chlorine dioxide (#2) | r²SCAN+rVV10 | volume per atom 15.2 Å3/atom
Ba2Sr2Hg (#139) | PBEsol | volume per atom 46.4 Å3/atom
Li3Zn2Co3O8 (#166) | r²SCAN+rVV10 | volume per atom 8.5 Å3/atom
KAsH2 (#11) | r²SCAN+rVV10 | volume per atom 20.6 Å3/atom
Pd5SnP (#123) | r²SCAN | volume per atom 15.6 Å3/atom
BaBiS2F (#11) | r²SCAN+rVV10 | volume per atom 25.0 Å3/atom
K2Th2P3F (#187) | r²SCAN | volume per atom 27.3 Å3/atom
Cs4UO5 (#79) | r²SCAN | volume per atom 24.4 Å3/atom
cesium hexafluoroantimonate (#148) | r²SCAN | volume per atom 18.1 Å3/atom [measured: volume = 18.62 Å³/atom (diffraction)]
KLiZnO2 (Pnma) | r²SCAN | volume per atom 13.6 Å3/atom
Li3Cu3P2 (R3m) | PBE | volume per atom 12.1 Å3/atom
CdInGaTe4 (I-4) | r²SCAN+rVV10 | volume per atom 33.4 Å3/atom
CdSeO4 (Pmn21) | r²SCAN+rVV10 | volume per atom 13.2 Å3/atom
BaBiH (#139) | r²SCAN+rVV10 | volume per atom 30.7 Å3/atom
PbP (P-6m2) | r²SCAN | volume per atom 33.8 Å3/atom
Na2GeTeO6 (P-31c) | r²SCAN | volume per atom 12.0 Å3/atom [measured: volume = 11.96 Å³/atom (diffraction)]